First-principles data

Sc$_2$Ir$_5$B$_2$Si (P4/mbm, #127), neutral scandium on the iridium site (4-fold site), 40-atom supercell, referenced to the pure elements | LDA (remark: doubtful: it includes the strain energy of another functional's geometry) | defect formation energy 1.30 eV
Ca$_3$Zn$_2$Ge$_4$ (C2/m, #12) | HSEsol | average DOS within approximately ±0.2 eV of the Fermi level 0.153 states/eV per atom
ordered GaAs$_{0.8}$Sb$_{0.2}$ (I$\bar{4}$m2, #119), neutral copper interstitial, 30-atom supercell, referenced to the pure elements | PBEsol | defect formation energy 1.68 eV
Sr$_3$Sb$_2$S$_4$Te$_2$ (R$\bar{3}$m, #166) | TASK | calculated width of the largest electronic gap close to E$_F$ 1.413 eV | calculated energy gap between occupied and unoccupied states 1.413 eV
Hf3Zr2Ge3 (P63/mcm), In substituting for Ge, 1 in 12 | OFR2 | average DOS within approximately ±0.4 eV of the Fermi level 0.513 states/eV per atom
InAl$_2$As$_2$Sb (I$\bar{4}$m2, #119), (1 0 0) slab, 8.5 Å thick | r2SCAN | calculated smallest direct gap 1.524 eV
CuBS$_2$ (I$\bar{4}$2d, #122), zirconium dopant on a copper site, sublattice concentration 1/10 | N12 (remark: doubtful: the moment doesn't fit the electron count, so bands are partly filled on this k-mesh) | calculated width of the largest electronic gap close to E$_F$ 1.616 eV | calculated energy gap between occupied and unoccupied states 0.000 eV; vs lab value: CuBS2 (I-42d): optical gap 3.61 eV (at an unstated temperature, by diffuse reflectance, on a powder)
RhPd, (0001)-oriented slab, ~9 Å slab cut parallel to {0001} of the hexagonal parent structure, with Au occupying the outermost Pd sites | LDA | average DOS within approximately ±0.2 eV of the Fermi level 1.188 states/eV per atom
RbCoBiCl$_6$ (P312, #149), (11$\bar{2}$0) slab, 10.0 Å thick | PBEsol | magnetic moment 0.33 μB/atom
Zr$_2$Pd$_9$Al (P4/mmm, #123), neutral aluminum on the zirconium site, 24-atom simulation cell | PBEsol | average DOS within approximately ±0.4 eV of the Fermi level 0.499 states/eV per atom
CrAsSe (Pca2$_1$, #29), neutral selenium on the chromium site, 24-atom simulation cell | r2SCAN (remark: doubtful: the moment doesn't fit the electron count, so bands are partly filled on this k-mesh) | total spin moment per cell 20.46 μB | maximum atom-resolved spin moment 3.112 μB
Sc$_3$GeS$_2$ (P$\bar{3}$m1, #164) | PBEsol | average DOS within approximately ±0.4 eV of the Fermi level 0.471 states/eV per atom